Al5P2As2Sb (R3m, No. 160) (at 6 gigapascals) was studied in r²SCAN (remark: without LO-TO splitting), where its maximum zone-center phonon frequency (no LO-TO splitting) equals 489 cm^-1. NiCu4 (I4/m, No. 87) was studied in EAM (force field) (remark: without LO-TO splitting), where its maximum zone-center phonon frequency (no LO-TO splitting) equals 243 cm^-1. SnGe12Si3 (P3m1, No. 156) (biaxially strained by +3% in the (0001) plane) was studied in GGA-PBEsol (remark: without LO-TO splitting), where its maximum zone-center phonon frequency (no LO-TO splitting) equals 375 cm^-1. Within GGA-PBEsol, Rh4Ni (I4/m, No. 87) (remark: without LO-TO splitting) is found to have a maximum zone-center phonon frequency (no LO-TO splitting) of 238 cm^-1. C11b Cr2Al (I4/mmm) (+1% uniaxial strain along [100]) was studied in PET-OMat-S (machine-learned potential) (remark: without LO-TO splitting), where its maximum zone-center phonon frequency (no LO-TO splitting) equals 368 cm^-1. Within HSE, chalcopyrite CuGaS2 (I-42d) (remark: without LO-TO splitting) is found to have a maximum zone-center phonon frequency (no LO-TO splitting) of 364 cm^-1. Measurements on it find a highest zone-centre phonon of 372 cm⁻¹ (chalcopyrite, Raman spectroscopy). C40 chromium disilicide was studied in GGA-PBEsol (remark: without LO-TO splitting), where its maximum zone-center phonon frequency (no LO-TO splitting) equals 483 cm^-1. In the lab, it shows a highest zone-centre phonon of 456 cm⁻¹ (the highest Raman-active mode, at 295 K, by Raman spectroscopy, on a single crystal). MAX-phase niobium gallium carbide (biaxially strained by +0.8% in the (10-10) plane) was studied in r²SCAN (remark: without LO-TO splitting), where its maximum zone-center phonon frequency (no LO-TO splitting) equals 635 cm^-1.